Computed values

palladium iodate (Pd(IO₃)₂) (Pbca, #61) was studied in HSE06+D3, where its mean atomic volume equals 14.4 A^3/atom. When Pd(IO3)2 (Pbca) is measured, the volume is 14.76 Å³/atom (293 K, diffraction).

chalcopyrite silver indium telluride was studied in RPBE, where its mean atomic volume equals 36.7 A^3/atom. Experiment gives it a volume of 33.02 Å³/atom (diffraction).